C5H5NO (P41212): calculated and measured properties

Volume. Calculations give 9.299 Å³/atom with HSE06+D3, 9.043 Å³/atom with rVV10 and 8.982 Å³/atom with r2SCAN+D3(BJ). Experiment gives 8.73 Å³/atom (295 K, diffraction), 8.40 Å³/atom (295 K, diffraction), 9.10 Å³/atom (295 K, diffraction) and 9.12 Å³/atom (295 K, diffraction).

Lattice constant a. Calculations give 5.688 Å with HSE06+D3. Measurements give 5.498 Å (295 K, diffraction), 5.568 Å (295 K, diffraction) and 5.663 Å (295 K, diffraction).

Lattice constant c. Calculations give 13.8 Å with HSE06+D3. Measurements give 13.645 Å (295 K, diffraction).